Simulation summary

| crystal | symmetry | case | functional | remark | result | observed |
|---|---|---|---|---|---|---|
| ZnMg3SeTe3 | Pmm2 | - | DFT (r2SCAN) | - | density ρ 4.073 g/cm³; average nearest-neighbor distance 2.641 Å; unit cell dimension a 4.404 Å; cell parameter along the b axis 8.943 Å; c-axis length 6.212 Å; mean bond length between the Zn site and its 4 nearest neighbours 2.605 Å | - |
| 3R-MoS2 | #160 | - | B3LYP | - | calculated band gap 1.91 eV | - |
| CaAg2SiSeS3 | P1 | - | DFT (r2SCAN) | - | enthalpy of formation -0.93 eV/atom | - |
| ZrTiCu4In2 | P4/mmm | - | OFR2 | - | average volume per atom 15.4 A^3/atom | - |
| Sr2Ca4TeSe5 | #12 | - | mBEEF | - | directional harmonic mean hole mass ⟨1/mh*⟩⁻¹ 0.543 m₀ | - |
| BaPt2Cd2 | #139 | pressurized to 3 GPa | MACE-MPA-0 (machine-learned potential) | without LO-TO splitting | ω_max(Γ) 140 cm-1 | - |
| C40 CrSi2 | #180 | - | MS0 | - | average volume per atom 11.6 A^3/atom | volume = 12.02 Å³/atom (diffraction) |
| Be2Zn4S5Se | #156 | - | DFT-PBEsol | - | εs 8.8 | - |
| Ag2Cd2I3Cl3 | Cm | - | DD-RSH-CAM | - | calculated band gap 3.12 eV | - |
| SiC | #12 | -1.2% uniaxial strain parallel to [100] | TPSS | - | E_strained − E_unstrained 2.027 meV/atom; σ (uniaxial, tension positive) -4.876 GPa | - |
| KInMo2O8 | #164 | - | DFT-PBEsol | - | enthalpy of formation -1.99 eV/atom | - |
| FrLuSe2 | R-3m | +0.8% biaxial strain in the (10-10) plane | SCAN+rVV10 | - | E_strained − E_unstrained 0.923 meV/atom; mean biaxial stress (tension positive) 0.608 GPa | - |
| Cs2NaTaSe4 | #121 | - | r2SCANh | - | calculated band gap 3.00 eV | - |
| ordered Cs2S0.5Se0.5 | #166 | - | DFT (LDA) | - | electron effective mass 0.32 m₀ | - |
| BaAg2O2 | #141 | - | DFT (r2SCAN) | without LO-TO splitting | ω_max(Γ) 518 cm-1 | - |
| tetragonal CHN | I4mm | - | HSE06+D3 | - | lowest ω_opt(Γ) (< 0 if imaginary) 213.3 cm-1 | - |
| LaAg2InO4 | P-3m1 | - | DFT-PBEsol | doubtful | directional harmonic mean hole mass ⟨1/mh*⟩⁻¹ 2.975 m₀ | - |
| Ti3NbAl2C2 | P3m1 | - | OFR2 | - | D(E) averaged from about 0.2 eV below to about 0.2 eV above EF 0.362 states/eV per atom | - |
| BeZn3Te4 | #121 | ε_biax = -1% in the (001) plane | DFT (r2SCAN) | - | average volume per atom 26.7 A^3/atom | - |
| BaLaCuO4 | #107 | ε_biax = +3% in the (001) plane, all other strains zero | PBEsol+DMFT | - | max. long-lived d moment (PM state) 0.167 μB; maximum short-time (τ = 0) d-shell moment 0.936 μB; quasiparticle mass enhancement 1/Z 1.384 | - |
| Ti2AlN | P63/mmc | +2% uniaxial strain along [1-100], other dimensions held | hybrid DFT (HSE06) | without LO-TO splitting | ω_max(Γ) 613 cm-1 | - |
| KDyTe2 | #166 | - | SevenNet-l3i5 (machine-learned potential) | - | average volume per atom 36.2 A^3/atom | - |
| BaNiPF | #129 | ε_biax = -1.6% in the (001) plane | BEEF-vdW | - | D(E) averaged from about 0.2 eV below to about 0.2 eV above EF 0.441 states/eV per atom; E_strained − E_unstrained 3.023 meV/atom; mean biaxial stress (tension positive) -1.586 GPa | - |
| Cs2HgSe2 | #139 | - | DFT (r2SCAN) | - | calculated band gap 2.13 eV | Cs2HgSe2 (Pbam): band gap = 2.9 eV (powder, diffuse reflectance) |
| MgHg4S4Se | #160 | ε_biax = +0.8% in the (0001) plane | DFT (r2SCAN) | - | E_strained − E_unstrained 0.962 meV/atom; mean biaxial stress (tension positive) 0.734 GPa | - |
| A15 V3Au | - | ε_biax = -0.8% in the (110) plane | PET-MAD-S 1.6 (machine-learned potential) | without LO-TO splitting | ω_max(Γ) 257 cm-1 | - |
| CsLiCdSe2 | #119 | - | PET-OMat-S (machine-learned potential) | - | Hill-averaged shear modulus GH 11.62 GPa; VRH Young's modulus 29.35 GPa; elastic stiffness c11 47.27 GPa; elastic stiffness c12 8.40 GPa; elastic stiffness c13 11.81 GPa; elastic stiffness c33 29.94 GPa | - |
| CsLiAg2Te2 | P-3m1 | - | DFT (LDA) | doubtful: it includes the strain energy of another functional's geometry | enthalpy of formation -0.57 eV/atom | - |
| GaAl3P3Sb | Cm | -1% uniaxial strain along [010] | hybrid DFT (HSE06) | - | calculated direct gap Eg,dir 0.960 eV; E_strained − E_unstrained 0.869 meV/atom; σ (uniaxial, tension positive) -1.245 GPa | - |
| 1T-PdSe2 | #164 | +1% uniaxial strain parallel to [0001] | DFT-PBEsol | - | average volume per atom 19.3 A^3/atom | unstrained PdSe2 (Pbca): volume = 21.20 Å³/atom (diffraction) |
| Pt2CuGa | P4/mmm | - | DFT (r2SCAN) | - | average volume per atom 14.0 A^3/atom | - |
| VRuNiAu | Pmmm | - | PET-OMat-S (machine-learned potential) | - | enthalpy of formation -0.04 eV/atom | - |